DFT results

Formula  Symmetry  Case  Functional  Remark  Result  expt.
La2CoGa8  No. 123  uniaxial [100] strain of +1%  r²SCAN  -  density of states within about 0.4 eV of the Fermi level 0.384 states/eV per atom; energy relative to the unstrained cell 0.829 meV/atom; uniaxial stress, positive in tension 1.386 GPa  -
HfZr2Pt4Bi4  I-42m  -  HSEsol  -  calculated smallest direct gap 1.061 eV  -
MgMnSi  No. 129  -  PET-OMat-S (machine-learned potential)  -  lowest optical phonon at the zone centre (negative if imaginary) 177.9 cm⁻¹  -
ordered Ga0.75Al0.25Te0.25Se0.75  No. 156  pressure: 2 GPa  r²SCAN+D3(BJ)  -  electron effective mass 0.42 electron masses  -
Ru3Ga2B2  No. 65  uniaxial [001] strain of +1.2%  PBEsol  -  density of states within about 0.2 eV of the Fermi level 0.487 states/eV per atom; energy relative to the unstrained cell 1.676 meV/atom; uniaxial stress, positive in tension 3.365 GPa  -
tetragonal HfO2  -  -  PBEsol+SOC  doubtful  hole mass (harmonic mean over directions) 1.670 m_e  -
Na2Al2SeS3  C2  -  r²SCAN  doubtful  hole mass (harmonic mean over directions) 1.762 m_e  -
NbCo6Ag5  No. 65  -  SevenNet-l3i5 (machine-learned potential)  without LO-TO splitting  highest zone-center phonon 228 cm⁻¹  -
Fe6GaSi  No. 187  -  r²SCAN-L  -  magnetic moment 1.65 μB per atom  -
graphite (C)  No. 194  -  LDA  -  volume 8.5 Å³ per atom  volume 8.82 Å³/atom (diffraction)
RhFeNi2O6  No. 146  ordered, space group R3, 50% unlike pairs  vdW-DF2  -  magnetic moment 0.31 μB per atom  -
RhCo6Al  No. 187  -  optB86b-vdW  -  density of states within about 0.2 eV of the Fermi level 1.307 states/eV per atom; spin polarisation near the Fermi level -51.27 %; largest spin moment on one atom 1.451 μB  -
C2H4N4  No. 14  pressure: 1 GPa  HSE06+D3(BJ)  -  calculated smallest direct gap 6.313 eV; hole mass (harmonic mean over directions) 5.596 m_e  -
Mn2Fe3Pt5  No. 123  -  MACE-MPA-0 (machine-learned potential)  not the ground state  formation energy -0.27 eV per atom  -
C12H24N2Te2  No. 2  -  rVV10  -  volume 9.8 Å³ per atom  -
AuCu2GeTe4  No. 40  -  r²SCAN  -  density 6.854 g/cm³; mean distance to the nearest neighbour 2.585 Å; lattice constant a 8.492 Å; lattice constant b 8.488 Å; lattice constant c 12.20 Å  -